| Formula | Space group | System | Functional | Remark | Result | lab value |
|---|---|---|---|---|---|---|
| tetragonal Sn2RbCsBr6 | P4/mmm, No. 123 | +1% biaxial strain in the (100) plane | GGA-PBE | - | average volume per atom 42 A^3/atom | - |
| rhombohedral ZnMnTe2 | R-3m, No. 166 | +0.8% uniaxial strain along [0001] | GGA-PBEsol | - | DOS near E_F (about ±0.2 eV) 0.510 states/eV per atom; ⟨v_F⟩ 4.890 10⁵ m/s; degree of spin polarisation around E_F -3.43 %; largest local magnetic moment (spin contribution) 3.585 μB; strain energy per atom 0.318 meV/atom; uniaxial stress (tension positive) 0.542 GPa | - |
| hexagonal WSSe | P-6m2, No. 187 | +1.6% biaxial strain in the (0001) plane | DFT-LDA | doubtful: the gap is so narrow that the bands may be crossed or inverted | theoretical smallest direct gap 0.284 eV | WSSe (alloy, P63/mmc): optical gap = 1.77 eV (1 layer, micro-photoluminescence peak) |
| GeBr4 | P21/c | - | rev-vdW-DF2 | doubtful | direction-averaged hole mass m_h (harmonic mean) 3.310 m_0 | - |